Simulation summary

r2SCAN shifted to the HSE06 gap gives CuYSe$_2$ (space group P2$_1$/c) a calculated onset above band gap of 0.05 eV, an onset of direct absorption at 10 per μm of 2.52 eV, a direct absorption at 589 nm of 3.4 per μm and an efficiency of an ideal solar cell 0.5 μm thick by direct absorption of 25.1 %.
r2SCAN meta-GGA gives Pt$_4$Ru$_2$W (space group C2/m) a reflectance (450 nm) of 68 %, a reflectance (550 nm) of 68 %, a reflectance (633 nm) of 70 % and a reflectance (650 nm) of 71 %.
r2SCAN meta-GGA gives TcAlSrO$_5$ (space group C2/c) an electrons per atom (filled shells, Al 3p) of 0.7, a band centre from the valence band top (filled shells, Al 3p) of -4.44 eV, an electrons per atom (filled shells, Tc 4d) of 4.5, a band centre from the valence band top (filled shells, Tc 4d) of -4.53 eV, an electrons per atom (filled shells, O 2p) of 5.1 and a band centre from the valence band top (filled shells, O 2p) of -3.73 eV.
r2SCAN+rVV10 gives C13H14BrNO2S2 (space group P-1) a distance to the next valence band of 0.01 eV.
r2SCAN meta-GGA gives Mg$_2$PSe (space group Cmmm) a bulk modulus of 59 GPa.
r2SCAN + SOC gives Cd$_2$MgRb$_3$F$_9$ (space group P-3m1) a valence spin splitting of 0.00 meV, a valence spin splitting coefficient α of 0.00 eV Å, a conduction spin splitting of 0.00 meV and a conduction spin splitting coefficient α of 0.00 eV Å.
Measurements on CaSiO3 (perovskite, Pm-3m) find a bulk modulus of 232 GPa (X-ray diffraction compression). r2SCAN meta-GGA predicts that breyite (CaSiO3) (space group P-1) has a gap slope with pressure of 55.6 meV/GPa, a calculated gap slope with log volume of -4.45 eV, a calculated least direct gap slope with log volume of -4.45 eV and a hydrostatic bulk modulus of 80.0 GPa.
r2SCAN meta-GGA gives Al$_3$Au$_4$Sr$_2$Ge (space group P-4m2) a quadrupole coupling size (Ge) of 26.2 MHz and a highest NQR line (Ge) of 4.36 MHz.
r2SCAN meta-GGA gives Cu$_2$SrSb$_2$ (space group I4/mmm) a states at the Fermi level per eV per atom of its element (Sr 4d) of 0.30, a states at the Fermi level per eV per atom of its element (Cu 3d) of 0.096, a states at the Fermi level per eV per atom of its element (Sb 5s) of 0.054 and a states at the Fermi level per eV per atom of its element (Sb 5p) of 0.47.
r2SCAN+rVV10 gives Bi$_2$TlCs$_2$ (space group C2/c) a plasma frequency of 1.74 eV, a rms Fermi velocity of 4.90 ×10⁵ m/s, a resistivity times mean free path of 94.8 ×10⁻¹⁶ Ω m², a lowest plasma frequency of 1.12 eV, a highest plasma frequency of 2.44 eV and a resistivity times mean free path along best axis of 57.9 ×10⁻¹⁶ Ω m².
r2SCAN meta-GGA predicts that Mo$_4$W$_3$Nb$_4$ (space group C2/m) has a mean Bader basin volume (Nb) of 14.6 Å³, a mean Bader basin volume (W) of 18.5 Å³ and a mean Bader basin volume (Mo) of 16.7 Å³.
r2SCAN + SOC gives ZnBa$_2$P$_2$ (space group Cmc2$_1$) a r2SCAN gap with the coupling of 0.29 eV.
r2SCAN meta-GGA predicts that Ti2CoPt9 (space group P4/mmm) has a largest spin moment within a sphere of 2.40 μB.
Experimentally, SnCuCe (P63/mmc) has a volume of 23.84 Å³/atom (diffraction). r2SCAN meta-GGA gives SnCuCe (space group P6$_3$mc) a volume of 23.7 Å³/atom.
r2SCAN meta-GGA predicts that Pt$_2$MnHf (space group P4/mmm) has a permittivity at 633 nm (ε1) of 4.6 and a permittivity at 633 nm (ε2) of 17.
r2SCAN meta-GGA predicts that Ba3Pt2Ag3 (space group Cmcm) has a colour CIELAB (L*) of 69, a colour CIELAB (a*) of 2, a colour CIELAB (b*) of -1 and a colour CIELAB (C*) of 2.
r2SCAN meta-GGA gives Cu$_{10}$Si$_3$ (space group P6$_3$/m) a formation energy of 0.00 eV/atom.
r2SCAN+rVV10 predicts that YbCa$_2$AsCl$_3$ (space group P4/mmm) has a quadrupole coupling size (As) of 1.26 MHz and a highest NQR line (As) of 0.629 MHz.
r2SCAN meta-GGA gives Ga$_2$CaAs$_2$ (space group P2/m) an electrons per atom (filled shells, Ga 4s) of 1.1, a band centre from the valence band top (filled shells, Ga 4s) of -6.90 eV, an electrons per atom (filled shells, Ga 4p) of 1.9, an electrons per atom (filled shells, As 4s) of 1.5, a band centre from the valence band top (filled shells, As 4s) of -11.13 eV and an electrons per atom (filled shells, As 4p) of 4.1.
r2SCAN meta-GGA predicts that Sc$_3$Ca$_2$S$_6$ (space group C2/m) has an elastic constant (C44) of 50.3 GPa, an elastic constant (C55) of 50.6 GPa, an elastic constant (C66) of 47.0 GPa, an elastic constant (C15) of -14.0 GPa, an elastic constant (C25) of 13.7 GPa and an elastic constant (C35) of 0.1 GPa.
HSE06 hybrid DFT gives Cr$_3$MgY$_4$O$_{12}$ (space group P-1) a calculated least direct gap of 1.79 eV.
r2SCAN+rVV10 gives Sr$_3$BrCl$_5$ (space group C2/m) a nearest neighbours (Sr–Cl) of 2.86 Å and a nearest neighbours (Sr–Br) of 2.97 Å.
r2SCAN meta-GGA gives Pt$_2$Mg (space group Cmcm) a plasma frequency of 4.48 eV, a rms Fermi velocity of 5.19 ×10⁵ m/s, a resistivity times mean free path of 14.1 ×10⁻¹⁶ Ω m², a lowest plasma frequency of 3.78 eV, a highest plasma frequency of 4.86 eV and a resistivity times mean free path along best axis of 11.9 ×10⁻¹⁶ Ω m².
r2SCAN meta-GGA gives PdTl$_2$Rb$_2$O$_6$ (space group C2/m) a bulk over shear modulus of 2.32, a longitudinal sound speed of 4.06 km/s, a transverse sound speed of 2.13 km/s, a mean sound speed of 2.38 km/s, a Debye temperature of 276 K and a minimum lattice thermal conductivity of 0.70 W/(m K).
r2SCAN meta-GGA predicts that MoYGe$_3$ (space group P6$_3$/mmc) has a states at the Fermi level of 0.29 per eV per atom.
r2SCAN+rVV10 gives holmium sesquiselenide (Ho$_2$Se$_3$) (space group Fddd) a mean Bader charge (Ho) of 1.89 e and a mean Bader charge (Se) of -1.26 e.
r2SCAN meta-GGA gives Ir$_6$Cr$_5$W (space group P2/m) a mean Bader charge (W) of 1.04 e, a mean Bader charge (Cr) of 0.95 e and a mean Bader charge (Ir) of -0.97 e.
r2SCAN meta-GGA predicts that Rh$_4$BaS$_8$ (space group C2/m) has a bulk over shear modulus of 1.93, a longitudinal sound speed of 5.68 km/s, a transverse sound speed of 3.15 km/s, a mean sound speed of 3.51 km/s, a Debye temperature of 396 K and a minimum lattice thermal conductivity of 0.96 W/(m K).
r2SCAN meta-GGA gives Ti$_3$Zn$_2$O$_8$ (space group C2/m) an elastic constant (C46) of -36.5 GPa.
r2SCAN shifted to the HSE06 gap gives CuBSe$_2$ (space group Pna2$_1$) an onset of direct absorption at 1 per μm of 3.23 eV, a calculated onset above band gap of 0.63 eV, an onset of direct absorption at 10 per μm of 3.49 eV, a direct absorption at 589 nm of 0.00 per μm and an efficiency of an ideal solar cell 0.5 μm thick by direct absorption of 2.4 %.
r2SCAN+U predicts that VMnLiF$_6$ (space group P321) has a bulk modulus of 84 GPa.
r2SCAN meta-GGA gives Zn$_3$Ni$_2$ (space group R-3m) a permittivity at 633 nm (ε1) of -4.3 and a permittivity at 633 nm (ε2) of 14.